compound & symmetry & functional & volume [Å³ per atom] & experiment \\
\hline
Al$_3$CuNi$_2$Hf$_3$ & No. 189 & r²SCAN & 15.7 & - \\
TlAlTe2 & I-42d & r2SCAN+rVV10 & 33.7 & - \\
Si$_2$ClF$_7$ & No. 160 & r2SCAN+D4 & 18.0 & - \\
Be$_2$IrV$_5$ & No. 115 & r²SCAN & 12.1 & - \\
FeCl$_2$·2H$_2$O & No. 71 & r2SCAN+U+rVV10 & 11.8 & FeH4Cl2O2 (C2/m): volume 12.06 Å³/atom (diffraction) \\
RbCd(CO3)F & P-6m2 & r²SCAN & 14.6 & RbCd(CO3)F (P-6c2): volume 15.23 Å³/atom (293 K, diffraction) \\
MoFe$_3$NiO$_8$ & No. 8 & r2SCAN+U & 11.6 & - \\
IrPSe & R3 & HSE06+D3 & 15.8 & - \\